Computed values

DFT (PBE) run on ordered Mg0.5Cd0.5 (Amm2) (remark: doubtful: it includes the strain energy of another functional's geometry) finished: energy of mixing from Cd and Mg in the P63/mmc structure = -85.79 meV/atom
DFT (PBE) run on KO3Br (R3m), (11-20)-oriented surface, 9.1 Å thick finished: mean distance to the nearest neighbour = 1.906 Å, distance between the film's outermost nuclei = 7.869 Å, shortest distance between two atoms = 1.680 Å
DFT (PBE) run on CuCoMn2Sb2 (R3m), neutral cobalt vacancy, vs. pure elements, 24 atoms/cell finished: formation energy = 0.92 eV
MACE-MPA-0+D3(BJ) (machine-learned potential) run on ilmenite-type LiNbO3 (R-3), (0001) surface, 18.9 Å film finished: surface energy = 0.70 J/m²
r2SCAN meta-GGA run on SnTl2F6 (P-3m1) (remark: doubtful: it includes the strain energy of another functional's geometry) finished: formation energy = -2.45 eV per atom
MEAM (force field) run on wurtzite AlN, (11-20)-oriented surface, 9.3 Å thick finished: surface energy = 1.78 J/m²
DFT-LDA run on ordered Mg0.5Zn0.5O, (110) slab, parent-cubic {100} orientation, with a thickness of about 8 Å finished: electron affinity = 3.55 eV
r2SCANh run on Pb3STe2 (I4/mmm), (100)-oriented surface, 11.1 Å thick (remark: doubtful: the step to a band edge, which was taken from another method's bands, may not hold here) finished: theoretical smallest direct gap = 0.787 eV
TPSS run on ScYN2 (P4/mmm), oxygen dopant on a nitrogen site (next to 4 Sc and 2 Y), substituted fraction x = 1/16 (remark: doubtful: it includes the strain energy of another functional's geometry) finished: substitution energy = -3.21 eV
PBE+D3(BJ) run on epsilon-SnAg3, (100)-oriented surface, 12.2 Å thick finished: work function = 4.41 eV
r2SCAN+rVV10 run on HfZrGeSnO8 (I-4), aluminum dopant on a tin site, substituted fraction x = 1/4 finished: theoretical widest gap near the Fermi level = 4.126 eV, theoretical gap between filled and empty levels = 0.000 eV
DFT (PBE) run on hexagonal CdTe, (10-10)-oriented surface, 4.0 Å thick finished: ionization energy = 5.37 eV; vs experimental value: CdTe (F-43m): ionisation energy 5.8 eV
r2SCAN+SOC run on Mo2W, (110) slab, approximately 9 Å thick finished: density of states within about 0.2 eV of the Fermi level = 0.780 states/eV per atom
DFT-LDA run on NbTaS2F4 (P4/mmm), neutral niobium vacancy, supercell size: 32 atoms (remark: doubtful: the average over energy may be far from the value at the Fermi level itself, and can even change the other way) finished: density of states within about 0.4 eV of the Fermi level = 0.307 states/eV per atom
revPBE run on CrI3, two-dimensional crystal finished: magnetic moment = 0.75 μB per atom
TPSS run on HfRh3 (Pm-3m), neutral Hf vacancy, 32-atom cell finished: density of states within about 0.4 eV of the Fermi level = 1.006 states/eV per atom
HSE06@PBE run on Al4In8P10SbAs (Cm) finished: theoretical band gap = 1.42 eV
GLLB-SC run on 2H-WTe2, two-dimensional crystal, thickness 1 layer finished: theoretical smallest direct gap = 1.478 eV
AM05 run on ordered Ge0.5Si2.5N4 (Pm), neutral silicon vacancy (site 4 of 5), supercell size: 28 atoms (remark: doubtful: the moment doesn't fit the electron count, so bands are partly filled on this k-mesh) finished: net spin moment of the cell = 3.814 μB, largest spin moment on one atom = 0.744 μB
PET-MAD-S 1.6 (machine-learned potential) run on CrScC2 (P63/mmc), nitrogen dopant on a carbon site, substituted fraction x = 1/16 finished: substitution energy = -0.62 eV
PBE+D3 run on chalcopyrite InCuSe2 (I-42d), (110)-oriented surface, 4.1 Å thick finished: ionization energy = 5.23 eV; vs experimental value: InCuSe2 (I-42d): ionisation energy 5.65 eV (single crystal, (011) face, photoelectron spectroscopy)
HSE03 run on GeSb2S2Te2 (R3m), sheet, 1 layer finished: theoretical smallest direct gap = 1.259 eV
AM05 run on Cu3Mg2Si (P63/mmc), (10-10)-oriented surface, 8.6 Å thick (remark: doubtful: it includes the strain energy of another functional's geometry) finished: surface energy = 1.61 J/m²
WC run on ordered Hf0.5Ti0.5N (P4/mmm) finished: density of states within about 0.4 eV of the Fermi level = 0.395 states/eV per atom
PBE+D3(BJ) run on 2H beta-GaSe, two-dimensional crystal, 2 layers thick finished: electron affinity = 3.96 eV; vs experimental value: GaSe (phase not stated): electron affinity 3.35 eV
HSE06@PBE run on Zn4SSe2Te (P3m1), (11-20) surface, 6.0 Å film finished: theoretical smallest direct gap = 3.073 eV
DFT (PBEsol) run on WC-type NbN (P-6m2), (11-20)-oriented surface, 8.9 Å thick finished: density of states within about 0.2 eV of the Fermi level = 0.566 states/eV per atom
DFT (PBE) run on PdPt3Si4 (Pm), arsenic dopant on a silicon site (site 1 of 4), dopant: As, 6.25% finished: density of states within about 0.4 eV of the Fermi level = 0.288 states/eV per atom
DFT (PBEsol) run on AgAu (R-3m), (10-11)-oriented surface, 7.5 Å thick (remark: doubtful: it includes the strain energy of another functional's geometry) finished: surface energy = 1.40 J/m²
PBE+D3(BJ) run on NbGaS2Se2 (Pm), two-dimensional crystal, thickness 1 layer (remark: doubtful) finished: work function = 5.54 eV
HSE06@PBE run on Sn2GeSe6 (P-31m), two-dimensional crystal, thickness 1 layer finished: ionization energy = 6.26 eV
PBE+D3(BJ) run on Bi2OS2 (P4/nmm) finished: lattice constant a = 3.948 Å, lattice constant c = 13.84 Å, density = 7.668 g/cm³, mean distance to the nearest neighbour = 2.507 Å, mean spacing of the layers = 13.84 Å; vs experimental value: a = 3.961, c = 13.808 Å (powder XRD)